First-principles data

## rhodium telluride (Rh$_3$Te) [P4/nmm]
DFT-PBE results
volume: 19.7 Å³ per atom

## Cs3TaS4 [Pnma]
hybrid DFT (HSE06) results
calculated least direct gap: 3.95 eV
density: 3.93 g/cm³
energy above competing phases: -218 meV/atom

## copper titanium oxide (CuTiO$_3$) [P4/nmm]
r2SCAN+rVV10 results
density: 4.41 g/cm³
energy above competing phases: 272 meV/atom
cohesive energy: 5.59 eV/atom

## V2Cr2AlC3 [P63/mmc]
DFT (r2SCAN) results
net moment: 0.00 μB per atom

## LiV3S6 [P-1]
DFT (r2SCAN) results
density: 3.26 g/cm³
energy above competing phases: 23 meV/atom
cohesive energy: 4.49 eV/atom
states at Fermi level: 0.32 per eV per atom

## lithium gallium sulfide (LiGaS$_2$) [I$\bar{4}$2d]
DFT-PBEsol results
energy of formation: -1.04 eV per atom

## reidite (ZrSiO4) [I41/a]
PBE0 results
volume: 9.8 Å³ per atom
lab value: volume = 10.09 Å³/atom (diffraction)

## SbOF [Pmn21]
DFT-PBE results
net moment: 0.00 μB per atom

## Ba$_2$CdO$_2$S [R3m]
r2SCAN+rVV10 results
density: 5.47 g/cm³
energy above competing phases: 48 meV/atom
cohesive energy: 4.61 eV/atom

## sodium manganese cadmium arsenide (Na$_4$Mn$_3$CdAs$_4$) [P$\bar{4}$2m]
DFT (r2SCAN) results
energy of formation: -0.61 eV per atom

## P2-NaCoO$_2$ [P6$_3$/mmc]
r2SCAN+U results
energy of formation: -1.52 eV per atom

## rubidium yttrium copper antimonide (Rb$_2$YCuSb$_2$) [P$\bar{4}$m2]
DFT (r2SCAN) results
density: 4.59 g/cm³
cohesive energy: 3.10 eV/atom